Calculated properties

Rb2K2SeS4 (Cmm2, no. 35) by GGA-PBE → computed energy gap 1.41 eV
Si2CGe (I-42d, no. 122) by DFT-LDA → computed energy gap 0.42 eV
FeSi-type manganese monosilicide, (001)-oriented surface, 9.0 Å slab by PW91 → computed energy gap 0.00 eV [expt.: bulk MnSi (P213): band gap = 0 eV (a metal, no gap)]
InScSe3 (P6_3/mmc, no. 194) by GGA-PBEsol → computed energy gap 0.15 eV
stannite copper cadmium germanium selenide (I-42m, no. 121) by HSE → computed energy gap 0.83 eV [expt.: band gap = 1.29 eV (stannite, 300 K, indirect)]
ordered Al0.25Ga0.75P0.5As0.5 (Cm, no. 8) by r²SCAN → computed energy gap 1.68 eV
Y2Al5In (I4/mmm) by GGA-PBE → computed energy gap 0.00 eV
CoIr2 (C2/c, no. 15) by GGA-PBEsol → computed energy gap 0.00 eV
LiNbS3 (R-3, no. 148), (11-20)-oriented surface, 6.1 Å slab by GGA-PBEsol → computed energy gap 0.92 eV
orthorhombic germanium monosulfide, two-dimensional (2D) nanosheet, 1-layer slab by r²SCAN+rVV10 → computed energy gap 1.90 eV [expt.: GeS (Pnma): band gap = 1.6 eV (nanostructure, 60 layers, absorption edge)]
wolframite-type ScTaO4 (P2/c) by GGA-PBE → computed energy gap 4.07 eV
SnCu, slab model of the (10-10) surface, about 7 Å thick, with bismuth in place of the outermost tin by GGA-PBEsol → computed energy gap 0.00 eV